DFT results

According to r2SCAN meta-GGA, Th3Ru (space group Cmcm, orthorhombic) has a theoretical band gap of 0.00 eV.
At the r2SCAN meta-GGA level, Ba6RhPt2 (space group Pnnm, orthorhombic) shows a theoretical band gap of 0.00 eV.
According to r2SCAN meta-GGA, Th2Pd2Bi (space group P4/mbm, tetragonal) has a theoretical band gap of 0.00 eV.
At the HSE06 hybrid DFT level, hexagonal cadmium hydroxide shows a theoretical band gap of 3.43 eV. Experimentally, Cd(OH)2 (P-3m1) has a band gap of 4.45 eV (nanostructure, 40 nm, optical absorption).